Ti4PSb3 [Cmmm] by r2SCAN (remark: without LO-TO splitting) → highest zone-center phonon 433 cm-1
hcp iron by HSE06 → density of states within about 0.2 eV of the Fermi level 0.790 states/eV per atom, mean Fermi velocity 5.414 10⁵ m/s
bismuth oxyselenide (Bi2O2Se) [#139], P = 5 GPa by PBEsol (remark: without LO-TO splitting) → highest zone-center phonon 458 cm-1
AlKGe [#187] by r2SCAN+rVV10 → formation energy -0.21 eV/atom
W4TiC5 [P-6m2] by HSEsol → magnetic moment 0.06 μB/atom
4H-silicon carbide, [0001], [1-100] shear strain component = +1.5% by PET-OMat-S (machine-learned potential) (remark: without LO-TO splitting) → highest zone-center phonon 903 cm-1 [experiment: unstrained SiC (3-layer polytype, F-43m): highest zone-centre phonon 795 cm⁻¹ (Raman)]
Mn2Ge [P63/mmc] by WC → magnetic moment 1.76 μB/atom
VIrSb [F-43m], at 2.5 GPa by PBEsol → magnetic moment 0.33 μB/atom
AlAuZr [#187] by MACE-MPA-0 (machine-learned potential) → shear modulus (Hill average) 58.58 GPa, Young's modulus (Hill average) 151.1 GPa, elastic constant C11 223.4 GPa, elastic constant C12 105.0 GPa, elastic constant C13 74.55 GPa, elastic constant C33 152.0 GPa
Ba2Sr2SbBr5 [Immm] by PET-OMat-S+D3(BJ) (machine-learned potential) → shear modulus (Hill average) 10.91 GPa, Young's modulus (Hill average) 28.33 GPa, highest zone-centre vibration of the computed cell 142.6 cm⁻¹, Poisson's ratio (Hill average) 0.299, longitudinal speed of sound in a polycrystal 2.995 km/s, transverse speed of sound in a polycrystal 1.605 km/s
CdAu5 [#189] by r2SCAN+SOC → formation energy -0.10 eV/atom
CrMo2S2Se4 [#156], under biaxial strain of -3% in the (0001) plane by LDA+U (remark: not the ground state; doubtful) → volume 17.9 Å³/atom
In3BaSb [#107] by HSE06 → volume 32.2 Å³/atom
wurtzite zinc(II) sulfide by PBEsol (remark: without LO-TO splitting) → highest zone-center phonon 337 cm-1 [experiment: ZnS (F-43m): highest zone-centre phonon 277 cm⁻¹ (Raman scattering at room temperature)]
Pd4W [#87] by rVV10 → density of states within about 0.4 eV of the Fermi level 0.701 states/eV per atom
InLaS2 [#166] by WC → elastic constant C13 35.80 GPa, elastic constant C33 71.97 GPa, elastic constant C44 27.16 GPa, Poisson's ratio (Hill average) 0.290, longitudinal speed of sound in a polycrystal 4.048 km/s, transverse speed of sound in a polycrystal 2.200 km/s
Au2Mn [#71], keeping the MnPt2 lattice by OFR2 → magnetic moment 1.31 μB/atom [experiment: unstrained Au2Mn (tetragonal, I4/mmm): saturation moment per atom 1.13 μB (in a saturating field, field-induced ferromagnetic state, fields up to 300 kOe, pulsed-field magnetization)]
fcc platinum by optB86b-vdW → calculated band gap 0.00 eV [experiment: band gap 0 eV (a metal, no gap)]
Cu3Au-type Pt3Hf by PET-OMat-S (machine-learned potential) (remark: without LO-TO splitting) → highest zone-center phonon 160 cm-1
Ca2Cl3F [Pmn21] by PBEsol (remark: doubtful: the cell and its end members may not have kept one structure) → energy of mixing from CaF2 and CaCl2 in the Pnma structure 19.43 meV/atom
SnZn6O8 [#225] by LDA → hole mass (harmonic mean over directions) 0.815 m_e
Sn5S4Se [#166] by PBEsol → bulk modulus 60 GPa
V4MoC4 [I4/m] by PBEsol → lowest optical phonon at the zone centre (negative if imaginary) 146.6 cm⁻¹
CsNaAg2Se2 [P-3m1] by PBEsol+D3(BJ) → formation energy -0.63 eV/atom
PbAl2BaO6 [#148] by MACE-MPA-0 (machine-learned potential) → formation energy -2.45 eV/atom
Sc4SnO2Se [P-6m2] by LDA → calculated band gap 0.00 eV
AlGa3Sb4 [#38], +1.2% strain applied along the [001] axis by PBEsol (remark: without LO-TO splitting) → highest zone-center phonon 319 cm-1
WTa [#129] by HSE12s → density of states within about 0.2 eV of the Fermi level 0.543 states/eV per atom, mean Fermi velocity 7.882 10⁵ m/s
FeLaF6 [#225], under biaxial strain of +1.6% in the (110) plane by CAM-B3LYP → lowest optical phonon at the zone centre (negative if imaginary) 30.16 cm⁻¹
CuAgLi [#156] by HSE06 → calculated band gap 0.00 eV
RhCo3 [#221] by HSE06 (remark: without LO-TO splitting) → highest zone-center phonon 275 cm-1
K3ClBr2 [P-3m1], at 0.5 GPa by DD-RSH-CAM → calculated smallest direct gap 8.035 eV